First-principles data

With revPBE, we obtain for SnGe2SiO8 [Cmm2] a calculated smallest valence-to-conduction band gap at the same k-point of 1.860 eV.

With r²SCAN+rVV10, we obtain for Si₃Sn [R3, #146] (at the lattice parameters of GeSi₃) a calculated smallest valence-to-conduction band gap at the same k-point of 0.915 eV.

Experiment gives unstrained O3W (P21/c) a smallest direct gap of 3.5 eV (direct optical gap, photoelectrochemical). With DFT (PBEsol), we obtain for cubic O₃W ([111] axis strained uniaxially by +1.2%) a calculated smallest valence-to-conduction band gap at the same k-point of 1.574 eV.

With PBE0@PBE, we obtain for Ga4TeSe3 [P3m1] (-1% biaxial strain in the (0001) plane) a calculated smallest valence-to-conduction band gap at the same k-point of 2.074 eV.

Calculations on BiPb2TaO6 [Fm-3m] with HSEsol yield a calculated smallest valence-to-conduction band gap at the same k-point of 1.834 eV.

When unstrained O2Si (P42/mnm) is measured, the optical gap is 8.75 eV (single crystal, 290 K, optical absorption threshold). Calculations on α-cristobalite O₂Si (+1.5% isotropic strain within the (001) plane) with DFT (r2SCAN) yield a calculated smallest valence-to-conduction band gap at the same k-point of 6.253 eV.

With HSE06@PBE, we obtain for a 2D sheet of MoSe₈W₃ a calculated smallest valence-to-conduction band gap at the same k-point of 2.067 eV.

Calculations on Rb4ZnHgCl8 [Pm] with HSE06@PBE yield a calculated smallest valence-to-conduction band gap at the same k-point of 4.437 eV.

Calculations on MoO₁₂W₃ [R3̄, #148] with HSE06@PBE yield a calculated smallest valence-to-conduction band gap at the same k-point of 1.998 eV.

Experimentally, CaO3Ti (orthorhombic perovskite, Pnma) has a smallest direct gap of 3.5 eV (Gamma-Gamma, approximate). With DFT (r2SCAN), we obtain for cubic CaO₃Ti [Pm3̄m, #221] a calculated smallest valence-to-conduction band gap at the same k-point of 2.796 eV.

Calculations on CaHf₂O₆Pb [Pmm2, #25] with DFT (PBE) yield a calculated smallest valence-to-conduction band gap at the same k-point of 3.329 eV.

With GW (G0W0 from PBE), we obtain for W4S3Se5 [Pm] a calculated smallest valence-to-conduction band gap at the same k-point of 1.499 eV.